DFT results

According to DFT-PBE, a CdSnSeTe(112̄0) slab (R3m) (8.7 Å thick film) has an EA of 3.98 eV.
According to DFT-PBE, neutral boron in an interstitial position in yttrium dialuminide (YAl₂) (Fd3̄m) (24-atom supercell, Y-rich conditions) (remark: doubtful: it includes the strain energy of another functional's geometry) has an E_form of 1.90 eV.
According to DFT (LDA), ordered Si₀.₅Sn₀.₅ (P3m1) has a DOS within ~0.4 eV of EF of 0.167 states/eV per atom.
At the DFT-PBE level, Al₂LaCeSi₂ (Imm2) (remark: doubtful) shows a DOS within ~0.2 eV of EF of 1.435 states/eV per atom.
According to MACE-MPA-0 (machine-learned potential), ZrYbSi₂ (Amm2) (remark: without LO-TO splitting) has a top zone-centre optical mode of 353 cm⁻¹.
According to SevenNet-l3i5 (machine-learned potential), TiGeSi (F222) has a V/N of 15.0 Å³ per atom.
According to DFT-HSE06, a (112̄0) thin film of ordered Cs₀.₅Rb₀.₅I (t_film ≈ 11 Å, surface ∥ parent {110}_cubic, outermost Rb → Tl) has a calculated smallest valence-to-conduction band gap at the same k-point of 4.341 eV.
At the PET-MAD-S 1.6 (machine-learned potential) level, a hcp magnesium(101̄0) slab (5.5 Å thick film) shows a surface energy per unit area of 0.69 J/m2. As measured, Mg (P63/mmc) has a mean surface energy of 0.79 J/m².
According to DFT (LDA), a neutral Ga vacancy in InGaSSe (P-6m2) (32-atom cell) (remark: doubtful) has a net magnetic moment of the simulation cell (spin only) of 0.009 μB and a max. atomic spin moment ms of 0.001 μB.
According to DFT-PBE, trigonal GST124 has a ΔEf of 0.01 eV/atom. When it is measured, the formation enthalpy is -79.14 kJ/mol (layered tetradymite-like, 298 K, silver-saturated, extrapolated from 455-505 K, EMF of galvanic cells).
At the DFT-PBE level, a 4H-silicon carbide(101̄0) slab (P6₃mc) (hydrogen-terminated film, 8.1 Å thick) shows an E_surf with the bulk solid and H₂ molecules as reference states of -0.092 J/m2.
According to r2SCAN+D3(BJ), a sheet of Ga2SeS (P63mc) (4 layers) has a calculated smallest valence-to-conduction band gap at the same k-point of 1.825 eV.
At the DFT-PBE level, Sc4Al3GaO12 (R3) shows a calculated bandgap energy of 4.34 eV.
According to LAK, an ordered Sc₀.₅Ga₀.₅N(112̄0) slab (P3m1) (6.7 Å thick film) has an EA of 2.35 eV.
According to PET-MAD-S 1.6 (machine-learned potential), neutral boron in an interstitial position in B2 nickel monoaluminide (32-atom supercell, Al-rich conditions) has an E_form of 3.04 eV.
At the PBE+D3(BJ) level, a 2D form of Sn₂VS₂Se₄ (C2/m) (N = 2 layers) shows a distance between the outermost atomic planes of 9.328 angstrom and a mean interlayer d-spacing of 5.794 angstrom.
According to DFT-PBEsol, demicheleite-(I) (bismuth sulfoiodide) has a V/N of 29.9 Å³ per atom. Measurements on BiSI (Pnma) find a volume of 29.62 Å³/atom (diffraction).
At the optB88-vdW level, a CoRh(100) slab (Pmmn) (9.1 Å thick film) shows a net magnetic moment μ of 1.06 μB per atom.
According to rSCAN, ordered Sc₀.₅Al₀.₅N (R3̄m) has a calculated smallest valence-to-conduction band gap at the same k-point of 3.032 eV.
According to rSCAN, ordered Sn₀.₁₈₇₅Si₀.₃₁₂₅Ge₀.₅ (P1) has a calculated largest spacing between adjacent energy levels near the Fermi level of 0.265 eV and a calculated HOMO-LUMO energy gap ΔEHL of 0.265 eV.
At the DFT-r2SCAN level, TiTa₃C₄ (Pm3̄m) shows a length of lattice vector a of 4.432 angstrom.
At the DFT-HSE06 level, a VTaO₅(001) slab (P2₁/m) (12.4 Å thick film) shows an IP of 6.85 eV.
At the DFT-PBEsol level, a TaTiSi₂(100) slab (Immm) (5.4 Å thick film) shows an electron work function of 4.37 eV.
At the DFT-r2SCAN level, a SnHfO₄(100) slab (C2/m) (10.5 Å thick film) shows a nearest-neighbor distance averaged over all atoms of 2.044 angstrom, a slab thickness between the outermost nuclei of 8.741 angstrom and a shortest interatomic distance of 2.029 angstrom.